Computed values

Calculations on InBi (P4/nmm) with r²SCAN (remark: doubtful: it relaxed to a cell whose proportions differ from the given one's by over 8%) yield a volume of 31.5 Å³/atom. Experiment gives it a volume of 29.88 Å³/atom (diffraction).
With r²SCANh+SOC, we obtain for rhombohedral BaCaSe<sub>2</sub>O<sub>6</sub> (#148) a volume of 16.7 Å³/atom.
With LDA, we obtain for tetragonal Ag<sub>2</sub>Au (#139) a volume of 16.3 Å³/atom.
With SevenNet-0 (machine-learned potential), we obtain for PbScO2F (P21/m) a volume of 16.5 Å³/atom.
With PET-MAD-S 1.6 (machine-learned potential), we obtain for CdTe a volume of 35.2 Å³/atom. In experiments on it, the volume is 34.01 Å³/atom (diffraction).
With GGA-PBEsol, we obtain for tetragonal Zr<sub>3</sub>ZnAl<sub>2</sub> (#123) a volume of 18.4 Å³/atom.
With PBEsol+D3(BJ), we obtain for trigonal GeAlSbSe (#156) a volume of 25.5 Å³/atom.
Calculations on MnPt8 (I4/mmm) with HSE (remark: doubtful) yield a volume of 15.1 Å³/atom.